Calculated properties

| Compound | Space group | System | Method | Remark | Result | experiment |
|---|---|---|---|---|---|---|
| AlGaN2 | Pmm2 | 3 + 3 superlattice | DFT (PBE) | - | direction-averaged hole mass mh (harmonic mean) 0.752 m0 | - |
| GeHgO3 | R-3c, #167 | - | revPBE | - | atomic volume 11.4 A^3/atom | - |
| Ti2TaNbRu4 | P4/mmm | 1 + 1 superlattice | DFT-LDA | - | mean density of states in a window of roughly ±0.4 eV centred on EF 0.720 states/eV per atom | - |
| InTe | - | sheet, two layers, turned 180°, Te over In | HSE06@PBE | - | valence band maximum below the vacuum level 5.31 eV | - |
| Cs2HgPbF6 (cesium mercury lead fluoride) | P4/mmm, #123 | 1:1 superlattice | SevenNet-l3i5 (machine-learned potential) | - | bulk elastic modulus 46 GPa | - |
| BiSbSe3 | - | 2D form, 180°-twisted bilayer, Se-on-Se stacking | HSE06 hybrid DFT | doubtful: it includes the strain energy of another functional's geometry | adhesion energy between the two layers -0.038 J m-2 | - |
| B2 CuPd | - | 1:1 superlattice | RPBE | - | isotropically averaged Drude plasma energy 5.716 eV; (ρλ)_avg over directions 9.624 10⁻¹⁶ Ω m² | - |
| ScAlO3 (scandium aluminum oxide) | Pm-3m, #221 | - | SevenNet-l3i5 (machine-learned potential) | - | Hill-averaged Poisson ratio 0.282; longitudinal wave speed cL in a polycrystal 9.463 km s⁻¹; polycrystalline shear wave velocity 5.216 km s⁻¹; Debye temperature ΘD from the average sound velocity 811.2 K | ScAlO3 (Pnma): transverse speed of sound 4.86 km/s (polycrystal, bulk density 4.15 g/cm3); ScAlO3 (perovskite, Pnma): longitudinal speed of sound 10.08 km/s (isotropic aggregate value) |
| Cd2PCl | - | sheet | DFT-LDA | doubtful: it includes the strain energy of another functional's geometry | E_f -0.28 eV per atom | - |
| AsGa4In2PSb4 | P3m1, #156 | 1:1 superlattice | PET-MAD-S 1.6 (machine-learned potential) | - | bulk elastic modulus 52 GPa | - |
| InBiPBr | - | sheet, two layers, turned 180°, Bi over P | PBE+D3(BJ) | doubtful | mean density of states in a window of roughly ±0.2 eV centred on EF 0.204 states/eV per atom | - |
| BSb | - | 2D form, bilayer, parallel stacking, Sb over Sb | DFT-LDA | doubtful | workfunction 4.54 eV | - |
| TiSe2 (titanium selenide) | - | 2D form, bilayer, parallel stacking, Se over Se | HSE06 hybrid DFT | - | valence band maximum below the vacuum level 6.49 eV | - |
| rock-salt CaTe | - | - | SCAN | - | atomic volume 32.5 A^3/atom | volume 31.93 Å³/atom (diffraction) |
| CNZr3 | R-3, #148 | - | PET-OMat-S (machine-learned potential) | - | E_f -1.09 eV per atom | - |
| intermetallic ThBi3 | Pm-3m, #221 | - | DFT (PBEsol) | - | E_f -0.40 eV per atom | - |